DFT results

auricupride (AuCu3) by AM05 → K0 172 GPa; vs measured: bulk modulus 152 GPa
GaN by GW (G0W0 from PBE) → calculated direct gap Eg,dir 3.267 eV; vs measured: band gap 3.44 eV (direct)
ReMg3H7 (P63/mmc) by PBE → ΔEf -0.2 eV/atom
FeSi (Fm-3m) by TPSS (remark: not the ground state; doubtful: it includes the strain energy of another functional's geometry) → total energy with respect to the P213 structure 810.2 meV atom⁻¹
ordered Sn0.75Si0.25O2 (Pmmm) by BLYP → me* 0.21 m0
ZnMnO2 (P3m1), biaxially strained by -1.5% in the (0001) plane by PBEsol → out-of-plane strain normal to (0001) 1.677 %
NbTaS5 (Cm) by PBE → ΔEf -0.7 eV/atom
Ti2Ni (Fm-3m) by PBE → ΔEf 0.0 eV/atom; vs measured: Ti2Ni (Fd-3m): formation enthalpy -83.68 kJ/mol (298 K)
Pd4HfCaP4 (C2/m), +2% uniaxial deformation along [010], cell otherwise fixed by PBE → electronic DOS in a window of about ±0.2 eV centered on the Fermi energy 0.321 states/eV per atom, strain energy 4.244 meV atom⁻¹, uniaxial stress (tension positive) 3.997 GPa
ordered In0.75Ga0.25Te (P3m1), biaxially strained by -1% in the (0001) plane by r2SCAN+D3(BJ) → me* 0.12 m0
Fe2S3 (R-3c), [0001] axis strained uniaxially by +3% by r2SCAN → volume 14 Å³/atom
ZnTa2O6 (C2/m) by PBEsol → volume 12 Å³/atom; vs measured: ZnTa2O6 (Pbcn): volume 11.32 Å³/atom (diffraction)
TiSi2 (Fm-3m) by MACE-MPA-0 (machine-learned potential) (remark: doubtful: the cell is unstable against strain in DFT) → elastic modulus C11 -16.87 GPa, elastic modulus C12 104.6 GPa, elastic modulus C44 -113.9 GPa
TiSiO4 (F-43m) by PBE → lowest Γ-point phonon frequency excluding acoustic modes (imaginary reported as negative) 25.56 1/cm
RbO4Cl (F-43m), +2.4% biaxial strain in the (001) plane by PBE0@PBE → calculated direct gap Eg,dir 7.708 eV
Cs2Ge2Br3I3 (Cm), -3.6% (001) biaxial strain, out-of-plane dimension fixed by PBEsol → calculated direct gap Eg,dir 0.234 eV